Calculated properties

Task: estimate the HSE06@PBE result for t-zirconium dioxide (-0.5% biaxial strain in the (001) plane).
Answer: computed smallest valence-to-conduction band gap at the same k-point 6.229 eV
Measurements on ZrO2 (tetragonal, P42/nmc) find a smallest direct gap of 5.87 eV (film, nanostructure, 5 nm layers in Al2O3 nanolaminate, Al2O3 absorption subtracted, optical transmission and reflection).

Q: What does DFT (r2SCAN) give for LaYAl2O6 in Imm2?
A: The average electron effective mass is 0.78 mₑ.

Task: estimate the DFT-PBEsol result for MgV2O6 in C2/m (at 4 GPa) (remark: without LO-TO splitting).
Answer: maximum zone-center phonon frequency (no LO-TO splitting) 928 cm-1
Experimentally, MgV2O6 (C2/m) at ambient pressure has a highest zone-centre phonon of 925 cm⁻¹ (powder, Raman).

Q: What does SevenNet-0 (machine-learned potential) give for LuGaAl2O6 in R3 (remark: without LO-TO splitting)?
A: The maximum zone-center phonon frequency (no LO-TO splitting) is 677 cm-1.

Q: What does DFT-PBEsol give for ordered In0.5Al0.5N in Pmc21?
A: The mass density is 5.528 g/cm³ and the average nearest-neighbor distance ⟨dNN⟩ is 1.958 Å.

Task: estimate the DFT (LDA) result for WO3 (tungsten(VI) oxide) in P4/nmm.
Answer: computed smallest valence-to-conduction band gap at the same k-point 0.392 eV
In the lab, WO3 (P21/c) shows a smallest direct gap of 3.5 eV (direct optical gap, photoelectrochemical).

Task: estimate the DFT-PBE result for HfTiSi4 in Amm2 (-1.5% biaxial strain in the (010) plane, other dimensions held) (remark: doubtful).
Answer: strain-induced change in total energy 7.041 meV atom⁻¹

Task: estimate the DFT (r2SCAN) result for In in I4/mmm (remark: doubtful: the k-mesh, or the interpolation on it, may be too coarse).
Answer: average DOS within approximately ±0.4 eV of the Fermi level 0.491 states/eV per atom

Task: estimate the DFT-PBEsol result for rhombohedral LAO in R-3c.
Answer: volume per atom 10.8 Å³ per atom
In the lab, it shows a volume of 10.85 Å³/atom (diffraction).

Task: estimate the MACE-MPA-0 (machine-learned potential) result for MgGeN2 in P3m1.
Answer: formation energy per atom -0.45 eV atom⁻¹

Q: What does MACE-MPA-0 (machine-learned potential) give for CoCu in R-3m (-1.5% uniaxial strain along [11-20])?
A: The strain-induced change in total energy is 1.931 meV atom⁻¹ and the uniaxial stress (tension positive) is -3.692 GPa.

Task: estimate the DFT-PBEsol result for a sheet of W2Se3S (+2.4% biaxial strain in its plane) (remark: doubtful).
Answer: valence band maximum below the vacuum level 5.17 eV

Q: What does hybrid DFT (HSE06) give for α-quartz germania in P3221?
A: The computed smallest valence-to-conduction band gap at the same k-point is 5.546 eV.
When GeO2 (P3221) is measured, the band gap is 6.6 eV (hexagonal, quartz type).

Task: estimate the DFT-PBE result for BaYAs in I4/mmm (+2% biaxial strain in the (110) plane).
Answer: average DOS within approximately ±0.2 eV of the Fermi level 1.055 states/eV per atom, strain-induced change in total energy 8.247 meV atom⁻¹ and half-trace of the in-plane stress tensor (compression negative) 2.214 GPa

Q: What does DFT-PBEsol give for ordered Si0.25Ge0.75 in P3m1 (+3% biaxial strain in the (0001) plane)?
A: The strain-induced change in total energy is 20.52 meV atom⁻¹ and the half-trace of the in-plane stress tensor (compression negative) is 4.736 GPa.

Task: estimate the HSE06@PBE result for Rb12IClBr10 in C2/m (at 3 GPa).
Answer: computed smallest valence-to-conduction band gap at the same k-point 5.248 eV

Task: estimate the DFT (r2SCAN) result for ZnHfO3 in Cm.
Answer: hole conductivity effective mass (directional harmonic mean) 1.156 mₑ

Q: What does DFT-PBE give for In4Ga3P6As in R3m?
A: The formation energy per atom is -0.27 eV atom⁻¹.

Q: What does HSE03 give for VF2 (vanadium(II) fluoride) in P42/mnm?
A: The computed band gap Eg is 2.75 eV.

Q: What does Stillinger-Weber (force field) give for Cd3ZnSe2Te2 in P3m1 (-4.5% uniaxial strain along [0001]) (remark: without LO-TO splitting)?
A: The maximum zone-center phonon frequency (no LO-TO splitting) is 299 cm-1.

Task: estimate the DFT (r2SCAN) result for GeSi2 in C2/m (+1.5% uniaxial strain along [100]).
Answer: average electron effective mass 0.22 mₑ

Q: What does DFT-PBEsol give for In6AlAs5Sb2 in Cm (+0.5% uniaxial strain along [010])?
A: The maximum distance from Sb to its first-shell neighbors is 2.809 Å and the average strain perpendicular to the loading direction is -0.140 %.

Task: estimate the rigid-ion Morse (force field) result for ordered Ge0.25Si0.75O2 in C2.
Answer: volume per atom 14.5 Å³ per atom

Task: estimate the DFT (r2SCAN) result for ScGaAl2Sb4 in P4/mmm.
Answer: formation energy per atom -0.18 eV atom⁻¹